DFT results

Compound & Space group & System & experiment & Functional & Remark & Result \\
\hline
CaLi$_{2}$ & Fd$\bar{3}$m & - & - & r2SCAN & - & electron-phonon coupling strength λ 0.218; electron mean free path at 300 K 14.93 nm \\
LaScPtSi$_{2}$ & I$\bar{4}$m2 & - & - & r2SCAN & - & mass per unit volume 7.316 g/cm³; mean nearest-neighbour distance 2.658 angstrom; cell parameter a 4.266 angstrom; lattice constant c 10.85 angstrom; avg. NN distance at the Pt site (4 neighbors) 2.613 angstrom \\
CuZnAs & P6$_{3}$mc & biaxially strained by +2.4% in the (11$\bar{2}$0) plane & - & r2SCAN+D4 & - & theoretical band gap 0.00 eV \\
Pd$_{5}$AgS & P4/mmm & - & - & HISS & - & wavenumber of the lowest-lying optical phonon at the Brillouin zone centre (negative if imaginary) 63.72 1/cm \\
CMoO2Ta2 & Pm & - & - & r2SCAN & - & enthalpy of formation -1.18 eV/atom \\
PbHg2S3 & Cc & on the lattice of CdHg2S3 & - & r2SCAN & - & mean nearest-neighbour distance 2.439 angstrom \\
Ag$_{2}$MnSnSe$_{4}$ & I$\bar{4}$2m & - & - & PBEsol & - & cell volume per atom 25.9 A^3/atom \\
NiAs-type MgSe & - & biaxially strained by -0.75% in the (0001) plane & - & HSE12 & - & cell volume per atom 20.0 A^3/atom \\
V$_{5}$Pd & Cmmm & -2.25% strain along the [001] axis, no transverse cell relaxation & - & PBEsol & - & wavenumber of the lowest-lying optical phonon at the Brillouin zone centre (negative if imaginary) 140.5 1/cm \\
orthorhombic FeS$_{2}$ & - & biaxially strained by +1.5% in the (001) plane & - & r2SCAN & - & elastic strain energy 6.505 meV/atom; avg. in-plane stress (+ = tension) 5.205 GPa \\
kotulskite (PdTe) & - & biaxially strained by -0.5% in the (0001) plane & unstrained PdTe (P63/mmc): volume = 21.17 Å³/atom (diffraction) & PBEsol & - & cell volume per atom 20.9 A^3/atom \\
Al$_{4}$S$_{2}$Te$_{3}$Se & P1 & - & - & MS2 & doubtful: it includes the strain energy of another functional's geometry & ΔE$_{mix}$ vs. Imm2 Al$_{2}$SSe$_{2}$ and Imm2 Al$_{2}$STe$_{2}$ 8.936 meV/atom \\
ZrSn$_{2}$S$_{5}$Se & P3m1 & +1.6% equibiaxial strain in (0001), other strain components zero & - & r2SCAN+D3(BJ) & - & wavenumber of the lowest-lying optical phonon at the Brillouin zone centre (negative if imaginary) 20.15 1/cm \\
RuPtGa2 & P4/mmm & - & - & PBEsol & - & cell volume per atom 13.9 A^3/atom \\
TiMoWAl & P4mm & - & - & PET-OMat-S (machine-learned potential) & - & cell volume per atom 15.9 A^3/atom \\
In$_{2}$Ga$_{2}$AlAs$_{5}$ & Imm2 & - & - & PET-OMAD-S (machine-learned potential) & without LO-TO splitting & highest Γ-point phonon frequency 338 1/cm \\
KCdCl2Br & P4/mmm & - & - & LDA & - & cell volume per atom 28.1 A^3/atom \\
Hf$_{2}$V$_{3}$Ni & R$\bar{3}$m & - & - & WC & - & mean density of states in a window of roughly ±0.2 eV centred on E$_{F}$ 0.970 states/eV per atom \\
Ca$_{2}$ZnN$_{2}$ & C2/m & - & - & r2SCAN & - & wavenumber of the lowest-lying optical phonon at the Brillouin zone centre (negative if imaginary) 110.3 1/cm; lattice thermal conductivity (κ$_{xx}$ + κ$_{yy}$ + κ$_{zz}$)/3 at 300 K 5.014 W/mK; average lattice thermal conductivity of the isotopically pure crystal at 300 K 5.095 W/mK \\
Rb2PdO2 & Cmc21 & on the lattice of K2PdO2 & - & HSE06 & - & theoretical band gap 3.24 eV \\
MgZnInSn & P3m1 & - & - & PET-MAD-S 1.6 (machine-learned potential) & - & cell volume per atom 23.8 A^3/atom \\
Sc$_{4}$MoWN$_{8}$ & F222 & - & - & optB88-vdW & doubtful: it includes the strain energy of another functional's geometry & ΔE$_{mix}$ vs. Fddd Sc$_{2}$WN$_{4}$ and Fddd Sc$_{2}$MoN$_{4}$ 0.149 meV/atom \\
M'-LuTaO$_{4}$ & - & biaxially strained by +1.2% in the (100) plane & - & DD-RSH-CAM & - & theoretical smallest valence-to-conduction band gap at the same k-point 7.330 eV \\
CsRbHCl & R3m & -0.8% biaxial strain in the (0001) plane & - & PET-OMat-S (machine-learned potential) & - & cell volume per atom 35.6 A^3/atom \\
MgLiVO$_{4}$ & Cmcm & P = 2.5 GPa & - & PBEsol & - & wavenumber of the lowest-lying optical phonon at the Brillouin zone centre (negative if imaginary) 108.6 1/cm \\
FeGa$_{3}$ & P4$_{2}$/mnm & same cell size and shape as OsGa$_{3}$ & - & HISS & - & theoretical band gap 0.84 eV \\
VMoF$_{6}$ & R$\bar{3}$ & [11$\bar{2}$0] axis strained uniaxially by +2.25% & - & r2SCAN & - & theoretical band gap 0.53 eV \\
Ca$_{2}$Cu$_{2}$SbAs & Imma & - & - & HSE06 & - & ΔE$_{mix}$ vs. P4/nmm CaCuAs and P4/nmm CaCuSb 14.72 meV/atom \\
ZnCN$_{2}$ & I$\bar{4}$2d & - & - & AM05+U & - & theoretical smallest valence-to-conduction band gap at the same k-point 4.164 eV \\
Li$_{2}$Ge$_{2}$AsP & Pm & - & - & PBEsol & - & cell volume per atom 18.9 A^3/atom \\
Rb2Na2SeTe & P4mm & - & - & RS-DDH & - & theoretical smallest valence-to-conduction band gap at the same k-point 3.513 eV \\
NaCd$_{2}$InSeS$_{3}$ & Cm & - & - & r2SCAN & - & static dielectric constant κ 8.3 \\